B5PAs3Sb in R3m / r²SCAN / lattice parameter a 3.421 Å / c 41.94 Å / D_calc 5.058 g cm⁻³ / mean nearest-neighbour distance 2.054 Å / shortest center-to-vertex distance in the P coordination polyhedron 1.953 Å / distance from P to its farthest first-shell neighbor 2.069 Å
Zn7PbSe7Te in P3m1, No. 156 / PBEsol (remark: doubtful: the gap is so narrow that the bands may be inverted) / hole effective mass (harmonic mean over directions) 0.337 m_0
CsOsF6 in R-3m, No. 166, +0.5% uniaxial strain along [1-100] / OFR2 / maximum spin magnetic moment on a single atom 2.154 Bohr magnetons
InBSb2 in P3m1, No. 156 / r²SCAN / formation energy from the elements 0.3 eV/atom
CeAuOS in Cmme, No. 67, +1.8% shear strain between [010] and [001] / PBEsol+SOC (remark: doubtful: the run may have ended in a false, metastable or unconverged electronic or spin state) / magnetization M 0.2 μB per atom
WS2 in P-6m2, No. 187, at 1 GPa / PET-OMat-S+D3(BJ) (machine-learned potential) / V/N 18 Å³ per atom; vs measured: WS2 (R3m) at ambient pressure: volume = 17.74 Å³/atom (diffraction)
Zn2SnSiO6 in R3, on the lattice of Zn2SnGeO6 / r²SCAN (remark: doubtful) / hole effective mass (harmonic mean over directions) 2.658 m_0
Pd3Ni3GeSi5 in P4mm / SCAN (remark: doubtful: it includes the strain energy of another functional's geometry) / formation energy from the elements -0.4 eV/atom
Mg4ZnCdS6 in C2 / r²SCAN (remark: doubtful) / conduction-band effective mass 0.35 m_0
BaAu2VSe4 in I222, No. 23, spins alternating (110) planes / PBEsol / DOS within ~0.4 eV of EF 0.358 states/eV per atom / maximum spin magnetic moment on a single atom 0.988 Bohr magnetons / ΔE with respect to the FM-initialized state 20.38 meV per V atom
chi-WCo3, +1.6% biaxial strain in the (10-10) plane / LDA (remark: doubtful: the smearing may have much effect on the result) / maximum spin magnetic moment on a single atom 0.000 Bohr magnetons
TiCoNi2Al4 in P4/mmm / LAK (remark: doubtful: it includes the strain energy of another functional's geometry) / formation energy from the elements -0.4 eV/atom
Cu2NiSn in P4/mmm, No. 123, -3% uniaxial strain along [110] / rev-vdW-DF2 / DOS within ~0.2 eV of EF 0.421 states/eV per atom / mean magnitude of the group velocity on the Fermi surface 7.309 10⁵ m/s
Pt3AuSn8 in R-3, at 6 GPa / r²SCAN / calculated band gap Eg 0.0 eV
Cr5Al in C2/m, No. 12 / HSE06 / calculated band gap Eg 0.0 eV
infinite-layer SrCuO2 / mBEEF / DOS within ~0.2 eV of EF 0.179 states/eV per atom / mean magnitude of the group velocity on the Fermi surface 6.785 10⁵ m/s
Co2AlSi2 in P-3m1, No. 164, -2% biaxial strain in the (0001) plane / MACE-MPA-0 (machine-learned potential) / energy relative to the unstrained structure 10.75 meV atom⁻¹ / mean in-plane stress σ∥ (positive = tensile) -7.033 GPa
BaPbHgO2I2 in Cm, No. 8 / r²SCAN / V/N 28 Å³ per atom
Al6N2P3As in P3m1 / r²SCAN / lattice parameter a 3.637 Å / c 17.99 Å / D_calc 2.883 g cm⁻³ / mean nearest-neighbour distance 2.133 Å / shortest center-to-vertex distance in the Al coordination polyhedron 1.878 Å / distance from Al to its farthest first-shell neighbor 2.440 Å
RuIrCo in P3m1, No. 156 / LDA / magnetization M 0.5 μB per atom
BaAuCdGe2 in I-4m2 / RPA@r2SCAN / formation energy from the elements -0.4 eV/atom
IrPb in Cmcm, No. 63 / HSE06 / bulk modulus 151 GPa
C6H6In2I2Se4 in P-1, No. 2, at 1 GPa / LDA / calculated smallest valence-to-conduction band gap at the same k-point 2.259 eV
Sc2TiVO6 in R3, No. 146 / HLE16 (remark: not the ground state; doubtful) / hole effective mass (harmonic mean over directions) 6.360 m_0